{"compound": "ordered Ge0.25Si0.75O2", "space_group": "#71", "method": "hybrid DFT (HSE06)", "computed minimum direct energy gap [eV]": 6.011}
{"compound": "Co3SeSn2O", "space_group": "R3m", "method": "RPBE", "computed energy gap [eV]": 0.00}
{"compound": "Ga3AlSbPAs2", "space_group": "Pm", "system": "+1.5% biaxial strain in the (001) plane", "method": "DFT (PBEsol)", "lattice parameter along the a axis [Å]": 5.793, "b lattice parameter [Å]": 4.110, "unit-cell parameter c [Å]": 8.040, "mass density [g/cc]": 4.674, "mean nearest-neighbour (NN) spacing [Å]": 2.450, "minimum first-shell coordination distance d_min of Al [Å]": 2.404}
{"compound": "Ni3In2", "space_group": "#166", "method": "PW91", "DOS within ~0.2 eV of E_F [states/eV per atom]": 0.504}
{"compound": "L12 FeNi3", "space_group": "Pm-3m", "system": "+1.5% uniaxial strain along [001]", "method": "WC", "DOS(E_F) [states/eV per atom]": 0.761, "Fermi-surface average of v_F [10⁵ m/s]": 3.144, "spin polarization ratio near the Fermi energy [%]": -60.89, "maximum atom-resolved spin moment [μ_B]": 2.847, "experiment": "unstrained FeNi3 (Pm-3m): ordered moment 2.75 μB (for Fe, neutron diffraction)"}
{"compound": "BaPbLaPO6", "space_group": "#216", "system": "(001) plane strained biaxially by +3%", "method": "DFT (PBEsol)", "mass density [g/cc]": 7.234, "mean nearest-neighbour (NN) spacing [Å]": 2.033, "minimum first-shell coordination distance d_min of P [Å]": 1.701, "longest center-to-vertex distance in the P coordination polyhedron [Å]": 1.778, "out-of-plane strain normal to (001) [%]": -1.898}
{"compound": "RhIrO4", "space_group": "#65", "system": "uniaxial strain ε = +0.8% along [001]", "method": "DFT (r2SCAN)", "DOS within ~0.2 eV of E_F [states/eV per atom]": 0.498}
{"compound": "Lu4P2O3", "space_group": "#187", "method": "DFT (PBE)", "cell volume per atom [Å3/atom]": 17.2}
{"compound": "rock-salt ZnS", "space_group": "Fm-3m", "method": "PBE+D3", "cell volume per atom [Å3/atom]": 16.1, "experiment": "ZnS (8-layer polytype, P63mc): volume 19.71 Å³/atom (diffraction)"}
{"compound": "ordered Si0.5Ge0.5", "space_group": "#8", "system": "(010)-plane biaxial strain: +1.6%, cell clamped out of plane", "method": "DFT (PBE)", "mean nearest-neighbour (NN) spacing [Å]": 2.431, "minimum first-shell coordination distance d_min of Si [Å]": 2.399, "longest center-to-vertex distance in the Si coordination polyhedron [Å]": 2.466}
{"compound": "Y2ScAlO6", "space_group": "#187", "method": "HSEsol", "computed minimum direct energy gap [eV]": 4.828}
{"compound": "KBiO2", "space_group": "#166", "system": "at 15 gigapascals", "method": "DFT (PBE)", "volumetric change [%]": -14.38}
{"compound": "beta-moly disilicide", "space_group": "#180", "method": "DFT (PBEsol)", "ΔE_f [eV atom⁻¹]": -0.58, "experiment": "MoSi2 (I4/mmm): formation enthalpy -31.48 kcal/mol (298 K)"}
{"compound": "yttrium orthoniobate (YNbO4)", "space_group": "#119", "system": "uniaxial strain ε = +2% along [110]", "method": "DFT (r2SCAN)", "remark": "doubtful", "hole effective mass (harmonic mean over directions) [m0]": 2.801}
{"compound": "ordered In0.5GaAl0.5O3", "space_group": "#8", "method": "PBE+D3", "cell volume per atom [Å3/atom]": 11.4}
{"compound": "SnSi5Ge6", "space_group": "#8", "system": "uniaxial strain ε = +0.5% along [010]", "method": "DFT (PBEsol)", "computed minimum direct energy gap [eV]": 0.384}
{"compound": "Sr2ZrSnO6", "space_group": "#87", "system": "(110) plane strained biaxially by -2%", "method": "DFT (PBE)", "remark": "doubtful", "CBM effective mass [m0]": 0.49}
{"compound": "iron monosulfide (FeS)", "system": "freestanding sheet, lattice parameters set to FeSe values", "method": "DFT (PBEsol)", "remark": "doubtful", "lowest zone-center optical phonon frequency (negative if imaginary) [cm-1]": 257.5}
{"compound": "La2Si2O7", "space_group": "P21/m", "system": "+1.5% biaxial strain in the (001) plane", "method": "DFT (PBEsol)", "hole effective mass (harmonic mean over directions) [m0]": 1.959, "strain-induced change in total energy [meV/atom]": 3.629, "avg. in-plane stress (+ = tension) [GPa]": 2.637}
{"compound": "Ti3Nb3Al2C4", "space_group": "P-3m1", "system": "+1% biaxial strain in the (0001) plane", "method": "DFT (PBEsol)", "cell volume per atom [Å3/atom]": 13.0}
{"compound": "Hf2CuAl", "space_group": "#156", "system": "lattice parameters set to Ti2CuAl values", "method": "DFT (PBE)", "computed energy gap [eV]": 0.00}
{"compound": "CaZn3O4", "space_group": "#121", "system": "uniaxial strain ε = +1% along [100]", "method": "DFT (LDA)", "computed minimum direct energy gap [eV]": 1.721}
{"compound": "SmHfSi", "space_group": "#139", "method": "MACE-MPA-0 (machine-learned potential)", "elastic stiffness coefficient c44 [GPa]": 37.74}
{"compound": "LaNdO3", "space_group": "#156", "method": "MACE-MPA-0 (machine-learned potential)", "remark": "without LO-TO splitting", "maximum zone-center phonon frequency (no LO-TO splitting) [cm-1]": 433}
{"compound": "In2GaAlP4", "space_group": "P3m1", "method": "hybrid DFT (HSE06)", "computed minimum direct energy gap [eV]": 1.474}
{"compound": "WHf5Cr2N8", "space_group": "#8", "method": "MACE-MPA-0 (machine-learned potential)", "remark": "not the ground state; doubtful", "incompressibility [GPa]": 211}
{"compound": "ordered InSe0.75S0.25", "space_group": "#156", "method": "PBE0@PBE", "computed energy gap [eV]": 1.84}
{"compound": "In5GaP2Sb4", "space_group": "#8", "system": "(001) plane strained biaxially by +1%", "method": "DFT (PBE)", "lattice parameter along the a axis [Å]": 23.55, "b lattice parameter [Å]": 4.529, "unit-cell parameter c [Å]": 7.732, "mass density [g/cc]": 5.102, "mean nearest-neighbour (NN) spacing [Å]": 2.670, "minimum first-shell coordination distance d_min of In [Å]": 2.582}
{"compound": "Mg2ScGa3O8", "space_group": "#8", "method": "MACE-MPA-0+D3(BJ) (machine-learned potential)", "remark": "without LO-TO splitting", "maximum zone-center phonon frequency (no LO-TO splitting) [cm-1]": 681}
{"compound": "Ni6SbSe2", "space_group": "#107", "method": "DFT (LDA)", "ΔE_f [eV atom⁻¹]": -0.22}
{"compound": "YFeNi4Se8", "space_group": "F-43m", "system": "at 3 GPa", "method": "DFT (PBEsol)", "DOS within ~0.4 eV of E_F [states/eV per atom]": 0.706, "spin polarization ratio near the Fermi energy [%]": -19.02, "maximum atom-resolved spin moment [μ_B]": 2.734}
{"compound": "strontium hafnium oxide (SrHfO3)", "space_group": "#221", "system": "at 20 gigapascals", "method": "DFT (PBEsol)", "cell volume per atom [Å3/atom]": 12.5}